First-principles data

| compound | symmetry | system | observed | method | remark | calculated band gap [eV] |
|---|---|---|---|---|---|---|
| Sc₄InN₅ | R3̄m | under biaxial strain of -0.75% in the (0001) plane | - | DFT (PBEsol) | - | 0.32 |
| Ge₂In₂O₅ | P3̄m1 | - | - | GW (G0W0 from PBE) | - | 0.58 |
| Ga₂Al₃P₃As₂ | R3m | ε_[0001] = +1.5%, uniaxial | - | PBE+D3(BJ) | - | 1.13 |
| Ge₃Si₃N₈ | Pm | under biaxial strain of +3% in the (100) plane, other dimensions fixed | - | HSE06@PBE | - | 3.66 |
| SnGe7SSe7 | Pm | +1.5% uniaxial strain along [001] | - | optB88-vdW | - | 0.70 |
| fluorite CaF₂ | - | under biaxial strain of +2% in the (001) plane, other dimensions fixed | unstrained CaF2 (Fm-3m): band gap = 12.0 eV (approximate value) | PBE0@PBE | - | 9.98 |
| Al₄AsPSb₂ | Pm | at 4.5 gigapascals | - | MS2 | - | 0.82 |
| AlB2As3 | P-6m2 | - | - | r2SCAN+D4 | - | 0.00 |
| Ba₂ZnS₃ | Pnma | under biaxial strain of -1% in the (001) plane | unstrained Ba2ZnS3 (Pnma): band gap = 3.18 eV (powder, optical absorption spectrum) | HSE06@PBE | - | 3.01 |
| VZrS₂Te₂ | P6̄m2 | - | - | HSE06 hybrid DFT | - | 0.00 |
| Mo₂Se₃Te | - | freestanding sheet | - | DFT (PBEsol) | - | 1.31 |
| Ga3AlN4 | Cm | - | Al0.25Ga0.75N (alloy, amorphous): optical gap = 4.1 eV (film, from transmission cutoff near 300 nm, UV-visible transmission) | HSE06@PBE | - | 3.49 |
| BiCl₃ | - | freestanding sheet, uniaxial strain εyy = -1.6%, y in-plane and ⊥ shortest lattice vector | - | HSE06 hybrid DFT | - | 4.32 |
| GeF₂ | P2₁2₁2₁ | ε_[001] = +4.5%, uniaxial | - | DFT-LDA | - | 3.93 |
| PbSiP₂ | P3m1 | under biaxial strain of +0.8% in the (0001) plane | - | DFT-LDA | doubtful: the gap is so narrow that the bands may be crossed or inverted | 0.09 |
| Mg₂TlZn | F4̄3m | - | - | DFT (PBE) | - | 0.00 |
| La₂TiFeO₆ | R3̄ | - | - | DFT (PBE) | - | 0.00 |
| HfSiO₄ | P2 | - | HfSiO4 (amorphous): band gap = 6.0 eV | SCAN | - | 5.06 |
| Ba₂InBi | Amm2 | strained +3.6% in shear between [100] and [001] | - | DFT-LDA | - | 0.00 |
| Mn₂SbPSe₆ | - | freestanding sheet | - | HSE06 hybrid DFT | - | 0.00 |
| Ge₂Ga₂O₅ | P3̄m1 | - | - | PBE0 | - | 1.84 |
| 1T-SnSe₂ | P3̄m1 | ε_[11̄00] = -1.5%, uniaxial | unstrained SnSe2 (P-3m1): band gap = 1.0 eV | LDA (VWN) | doubtful: the gap is so narrow that the bands may be crossed or inverted | 0.14 |
| 4H-ZnS | P63mc | - | band gap = 3.85 eV (4H) | DFT-LDA | - | 2.00 |
| Hf2TiRuN4 | Pmmm | at 6 GPa | - | DFT-LDA | - | 0.00 |